At the DFT-PBE level, FeSrO2 (#123) (on the lattice of CaFeO2) shows a net magnetization of 0.76 μB per atom.

At the DFT-PBEsol level, KSrFe4As4 (C2/m) (+1% uniaxial strain along [001]) (remark: doubtful) shows a lattice constant a of 12.76 angstrom.

According to PBE0, zinc-blende cadmium oxide has a calculated minimum direct energy gap of 1.635 eV. In the lab, CdO (rocksalt, Fm-3m) shows a smallest direct gap of 2.3 eV (optical band gap).

According to DFT-PBEsol, In9Co2K (#191) (+1.5% biaxial strain in the (10-10) plane) has an average DOS within approximately ±0.4 eV of the Fermi level of 0.343 states/eV per atom, a strain energy per atom of 2.686 meV/atom and a ⟨σ∥⟩ (tension positive) of 1.438 GPa.

According to MACE-MPA-0 (machine-learned potential), Pt4Ni4Ge3Ti5 (#6) has a ΔHf of -0.59 eV per atom.

At the SevenNet-l3i5 (machine-learned potential) level, PtGe2Se3 (Immm) shows a lowest zone-centre optic mode frequency (negative when imaginary) of -100.0 cm⁻¹.

According to DFT-PBE, CoF3 (R-3c) (remark: doubtful) has a net magnetization of 0.53 μB per atom.

According to DFT-PBEsol, aluminum arsenate (#152) has a V/N of 13.8 Å³ per atom. As measured, it has a volume of 13.66 Å³/atom (diffraction).

At the MACE-MPA-0 (machine-learned potential) level, SnGe3Si8 (#156) (+2.4% biaxial strain in the (0001) plane) shows a V/N of 23.1 Å³ per atom.

According to DFT-PBEsol, In3SbS3 (#161) has a V/N of 24.6 Å³ per atom.

According to DFT-PBEsol, NiAs-type CuSn (#194) (+0.5% uniaxial strain along [0001]) has a V/N of 18.3 Å³ per atom. In experiments on unstrained CuSn (P63/mmc), the volume is 19.33 Å³/atom (diffraction).

According to DFT-PBEsol, silica (#1) (-3.6% biaxial strain in the (001) plane, other dimensions held) has an effective mass of electrons of 0.58 m₀. Experiment gives SiO2 (amorphous) an electron mass of 0.5 m_e (film, tunnelling effective mass, thermally grown thin oxide, Fowler-Nordheim tunnelling).

At the WC level, CrB-type AlHf (at 20 GPa) shows an average DOS within approximately ±0.2 eV of the Fermi level of 0.540 states/eV per atom and a ⟨vF⟩ of 4.736 10⁵ m/s.

According to DFT (LDA), TaHfS3Se (#156) (-2.25% uniaxial strain along [1-100], other dimensions held) has an average DOS within approximately ±0.2 eV of the Fermi level of 0.357 states/eV per atom.

At the LAK level, Bi2Ba (#191) (on the lattice of BaSb2) (remark: doubtful) shows a ⟨vF⟩ of 5.547 10⁵ m/s.

According to DFT-PBEsol, ordered SnS1.25Se0.75 (#8) (-0.5% biaxial strain in the (001) plane) (remark: doubtful) has an orientationally averaged effective hole mass (harmonic average) of 0.550 m₀.